Compound & Symmetry & System & Method & Remark & Result & experiment \\
\hline
orthorhombic MoIr & Amm2 & - & GGA-PBEsol & - & electron-phonon coupling strength λ 0.628; conduction-electron mean free path at room temperature 4.452 nm & - \\
rhombohedral ordered Sc$_{0.5}$Ga$_{0.5}$N & R$\bar{3}$m & at 7.5 GPa & r²SCAN & - & a 3.087 angstrom; cell length c 14.71 angstrom; crystallographic density D$_{x}$ 5.857 g cm⁻³; mean nearest-neighbour (NN) spacing 2.148 angstrom; shortest Sc–X distance (X in the first shell) 2.195 angstrom; maximum first-shell bond length around scandium 2.195 angstrom & - \\
InGaZnO4 & R3m & -4.5% uniaxial strain along [11-20], other dimensions held & PET-OMat-S (machine-learned potential) & - & strain energy 18.98 meV atom⁻¹; stress along the uniaxial loading direction (positive for tension) -11.48 GPa & - \\
rhombohedral ordered Ge$_{0.625}$Si$_{0.375}$ & R3m & uniaxial strain ε = +2.4% along [11$\bar{2}$0] & Tersoff (force field) & - & mean atomic volume 22 Å3/atom & - \\
In7P2As2Sb3 & I-4m2 & - & PET-MAD-S 1.6 (machine-learned potential) & - & single-crystal elastic constant C44 32.90 GPa; Poisson's ratio from the Hill-averaged bulk and shear moduli 0.297; hardness (Vickers, empirical estimate) 3.682 GPa; polycrystalline longitudinal elastic wave velocity v$_{l}$ 3.951 km s⁻¹; transverse acoustic velocity v$_{T}$ in polycrystalline form 2.122 km s⁻¹; Debye temperature from elastic constants 226.4 K & - \\
rhombohedral ordered MgS$_{0.5}$Se$_{0.5}$ & R$\bar{3}$m & +1% biaxial strain parallel to (0001), zero out-of-plane strain & GW (G0W0 from PBE) & - & calculated band gap E$_{g}$ 3.3 eV & - \\
triclinic ordered Mo$_{0.75}$W$_{0.25}$O$_{3}$ & P1 & - & GGA-PBEsol & - & conduction-band effective mass 0.54 mₑ & - \\
Au & Fm-3m & +3% uniaxial strain along [001] & HSE & - & mean density of states in a window of roughly ±0.2 eV centred on E$_{F}$ 0.235 states/eV per atom; average v$_{F}$ 16.35 10⁵ m/s; strain energy 2.073 meV atom⁻¹; stress along the uniaxial loading direction (positive for tension) 1.128 GPa & - \\
tetragonal WRh$_{4}$Al$_{3}$ & P4/mmm & - & GGA-PBEsol & - & lowest ω$_{opt}$(Γ) (< 0 if imaginary) 84.67 cm-1; ab-plane electron-phonon resistivity at room temperature 12.64 μΩ·cm; 300 K lattice-scattering resistivity along c 9.540 μΩ·cm; electron-phonon coupling strength λ 0.252; conduction-electron mean free path at room temperature 25.62 nm & - \\
MnP-type NiSi & Pnma & - & GGA-PBEsol & - & mean atomic volume 12 Å3/atom & volume = 12.15 Å³/atom (diffraction) \\
orthorhombic V$_{3}$B$_{4}$ & Immm & - & PET-OMat-S (machine-learned potential) & - & lowest ω$_{opt}$(Γ) (< 0 if imaginary) 245.8 cm-1 & - \\
monoclinic La$_{2}$AuZn & Pm & - & GGA-PBEsol & - & lowest ω$_{opt}$(Γ) (< 0 if imaginary) 66.37 cm-1 & - \\
hcp Cd & - & - & GGA-PBEsol & - & bulk modulus B$_{0}$ 58 GPa & bulk modulus = 46.7 GPa (298 K, isothermal) \\
L12 FePd3 & Pm-3m & +1.5% biaxial strain in the (110) plane & HSE & - & total magnetic moment per atom 1.1 μ_B/atom & unstrained FePd3 (Cu3Au type, Pm-3m): saturation moment per atom = 1.1 μB (polycrystal, atomically ordered, extrapolated to 0 K, magnetisation) \\
rhombohedral BaAlGaB$_{2}$O$_{7}$ & R3 & uniaxial strain ε = +2.4% along [11$\bar{2}$0] & r²SCAN & without LO-TO splitting & highest phonon wavenumber at q = 0 (without LO–TO splitting) 1298 cm-1 & - \\
Ta5W3N8 & C2/m & - & MACE-MPA-0 (machine-learned potential) & - & formation energy from the elements -0.7 eV per atom & - \\
monoclinic LiAg$_{3}$Ge$_{2}$O$_{6}$ & P2$_{1}$ & - & GGA-PBEsol & - & formation energy from the elements -1.1 eV per atom & - \\
YScCTe & P-6m2 & - & GGA-PBEsol & - & mean atomic volume 20 Å3/atom & - \\
monoclinic La$_{2}$Pt$_{2}$Zn & C2/m & - & PET-OMat-S (machine-learned potential) & - & mean atomic volume 23 Å3/atom & - \\
monoclinic KRbAuBr$_{3}$Cl & Pm & - & AM05 & - & mean density of states in a window of roughly ±0.4 eV centred on E$_{F}$ 0.317 states/eV per atom; max. Γ phonon freq. (computed cell) 231.6 cm-1 & - \\
tetragonal ScZrTi$_{2}$Sb$_{2}$ & I4mm & - & HSE & without LO-TO splitting & highest phonon wavenumber at q = 0 (without LO–TO splitting) 299 cm-1 & - \\
hexagonal Y$_{2}$Cu$_{2}$GeSn & P$\bar{6}$m2 & - & SevenNet-l3i5 (machine-learned potential) & - & mean atomic volume 21 Å3/atom & - \\
tetragonal MgZn$_{4}$S$_{3}$Te$_{2}$ & I$\bar{4}$m2 & - & r²SCAN & - & calculated direct band gap 1.895 eV & - \\
triclinic Zr$_{2}$S$_{4}$Br$_{3}$Cl & P1 & - & HSE06+D3(BJ) & without LO-TO splitting & highest phonon wavenumber at q = 0 (without LO–TO splitting) 577 cm-1 & - \\
Ca2CuIn & P4/mmm & on the lattice of Ca2AgIn & r²SCAN & - & calculated band gap E$_{g}$ 0.0 eV & - \\
CsSbCl6 & R-3 & -2.4% biaxial strain in the (0001) plane & WC & - & strain energy 2.606 meV atom⁻¹; ⟨σ$_{∥}$⟩ (tension positive) -0.330 GPa & - \\
monoclinic Sr$_{2}$ZnCd$_{3}$Ge$_{2}$Si$_{2}$ & C2 & - & r²SCAN+SOC & - & formation energy from the elements -0.3 eV per atom & - \\
Sn2Si3Ge3 & Cm & - & r²SCAN & - & crystallographic density D$_{x}$ 4.600 g cm⁻³; mean nearest-neighbour (NN) spacing 2.449 angstrom; a 13.55 angstrom; b-axis lattice constant 4.090 angstrom; cell length c 7.132 angstrom; lattice angle β of the conventional cell 99.85 deg & - \\
orthorhombic LiBaSrCuO$_{4}$ & Pmmm & - & HSEsol & - & directional harmonic mean hole mass ⟨1/m$_{h}$*⟩⁻¹ 1.021 mₑ; VRH shear modulus G 46.38 GPa; modulus of elasticity (Hill average) 120.8 GPa; max. Γ phonon freq. (computed cell) 602.7 cm-1; energy relative to the composition-weighted average of LiSr$_{2}$CuO$_{4}$ and LiBa$_{2}$CuO$_{4}$ in their P4/mmm forms 13.64 meV atom⁻¹; Poisson's ratio from the Hill-averaged bulk and shear moduli 0.302 & - \\
orthorhombic Ti$_{2}$Ir$_{2}$Rh$_{3}$Pt & Fmmm & - & r²SCAN & - & crystallographic density D$_{x}$ 14.38 g cm⁻³; mean nearest-neighbour (NN) spacing 2.708 angstrom; a 7.639 angstrom; b-axis lattice constant 7.680 angstrom; cell length c 7.746 angstrom; average bond length from Pt to its 12 closest atoms 2.718 angstrom & - \\
MoAlB4 & P6/mmm & -0.8% uniaxial strain along [1-100] & HSE & - & calculated band gap E$_{g}$ 0.0 eV & - \\
monoclinic CaAuO$_{2}$ & C2/m & - & GGA-PBEsol & - & bulk modulus B$_{0}$ 103 GPa & - \\